[DSH+SOC] Ga₆InP₇ [R3m], -2% biaxial strain in the (0001) plane: calculated band gap = 1.7 eV
[HSE03] ordered Ga₀.₅Al₁.₅PBi [R3m], +1.5% biaxial strain in the (0001) plane: calculated band gap = 0.0 eV
[HSE06] NaSnBr3 [Cmc21], +1% biaxial strain in the (010) plane: calculated band gap = 3.0 eV
[LDA] CuNiIr [I4mm]: calculated band gap = 0.0 eV
[HSE06] Ca3Se2Te [P-3m1]: calculated band gap = 2.4 eV
[r2SCAN50] B1 zinc monoxide: calculated band gap = 6.6 eV [lab value: ZnO (phase not stated): band gap = 3.2 eV (near room temperature)]
[PBEsol] Zn₃Pd₂Zr [P4mm]: calculated band gap = 0.0 eV
[DD-PBE0] Ga₂InN₃ [Imm2], -1% biaxial strain in the (100) plane: calculated band gap = 1.8 eV
[rMS-RPBEl] RuLa₂Ge [Amm2]: calculated band gap = 0.0 eV
[r2SCAN] In₂SMoO₈ [Cmmm]: calculated band gap = 0.6 eV
[SCAN0] CaCsP [P4/nmm], +1% biaxial strain in the (001) plane: calculated band gap = 3.1 eV
[LDA] AlIn₂N₃ [P-3m1], +2.4% biaxial strain in the (0001) plane: calculated band gap = 0.8 eV
[HSE06+D3] nitrogen(IV) oxide [P-1]: calculated band gap = 4.3 eV
[B1WC] MgCdZn2S4 [R3m], -3.6% uniaxial strain along [11-20]: calculated band gap = 2.5 eV
[TASK] PtPdSr₂Ge₆ [Amm2]: calculated band gap = 0.0 eV
[HSE06] ordered LuCl₁.₅I₁.₅ [P-6], on the lattice of La2Cl3I3: calculated band gap = 4.0 eV
[HISS+SOC] BaCuSn [P4/nmm]: calculated band gap = 0.0 eV
[HISS+SOC] ordered CuS₀.₂₅Se₀.₂₅Te₀.₅ [P3m1], +3% biaxial strain in the (10-10) plane, other dimensions held: calculated band gap = 0.0 eV
[HISS] BaCu2Sb2 [P4/nmm]: calculated band gap = 0.0 eV
[r2SCAN+D3(BJ)-ATM+SOC] In3Al2As3Sb2 [R3m]: calculated band gap = 0.0 eV
[GAM] ZrV4Hf [F-43m]: calculated band gap = 0.0 eV
[HISS+SOC] CdKSbCl₆ [P312], -3% biaxial strain in the (0001) plane: calculated band gap = 4.4 eV
[r2SCAN+D3(BJ)-ATM] CsLaS2 [R3m]: calculated band gap = 3.0 eV
[HSE06] Zn₂GaZr [I4/mmm]: calculated band gap = 0.0 eV
[DD-PBE0] layered perovskite MgRb₂F₄, +1% uniaxial strain along [100] (remark: doubtful: the differences between the cells may be largely numerical noise or rounding): calculated band gap = 11.9 eV
[r2SCAN] NbTlBa₂O₆ [I4/m]: calculated band gap = 2.6 eV
[DD-PBE0] tetragonal cesium strontium chloride: calculated band gap = 8.6 eV
[LDA] CaBa₂Te₃ [P-3m1]: calculated band gap = 1.2 eV
[HSE06] ordered Cd₀.₇₅Zn₀.₂₅Se [Amm2], +3.6% shear strain between [010] and [100]: calculated band gap = 1.5 eV
[HSE06] lithium gallium disulfide [I-42d], on the lattice of LiInS2: calculated band gap = 3.6 eV [lab value: unstrained LiGaS2 (Pna21): band gap = 3.93 eV (300 K, optical absorption)]
[HSE06+D3(BJ)] AlTe [R3m], at 2 GPa: calculated band gap = 1.2 eV
[HSE12s] SnSiC [P-3m1], on the lattice of GeSiC: calculated band gap = 0.0 eV